| compound | symmetry | case | experiment | method | remark | result |
|---|---|---|---|---|---|---|
| 2H epsilon-gallium selenide | - | nanosheet, 4-layer | GaSe (P-6m2): ionisation energy = 5.4 eV (ultraviolet photoemission in ultrahigh vacuum) | HSE06@PBE | - | VBM depth below vacuum 5.54 eV |
| cubic diamond (carbon) | - | (111)-oriented surface, H-capped slab of thickness 12.3 Å | - | PW91 | - | surface energy γ relative to the bulk crystal and gas-phase H2 -1.034 J m⁻² |
| LaYAl2O6 | R32 | Pb substituting for Al, 1 in 8 | - | GGA-PBEsol | - | total spin moment per cell 0.999 μB; largest atomic spin magnetic moment 0.266 μB |
| Ga3PAs2 | Imm2 | (010) surface, 5.9 Å film | - | PET-OMat-S (machine-learned potential) | - | surface energy per unit area 0.60 J m⁻² |
| WTiCN | P3m1 | - | - | r²SCAN | - | density of states within about 0.4 eV of the Fermi energy 0.164 states/eV per atom; DOS spin polarization near EF -10.34 %; largest atomic spin magnetic moment 0.689 μB |
| AlSrGe(11-20) surface | P-6m2 | t_film = 12.9 Å | - | r2SCAN+SOC | - | vacuum work function 3.75 eV |
| corundum-type In2O3 | R-3c | (0001) surface, 7.4 Å film | - | GGA-PBE | - | surface energy per unit area 0.98 J m⁻² |
| Sn2TaS5Se | Cm | nanosheet, layer number N = 1 | - | GGA-PBE | doubtful | vacuum work function 5.66 eV |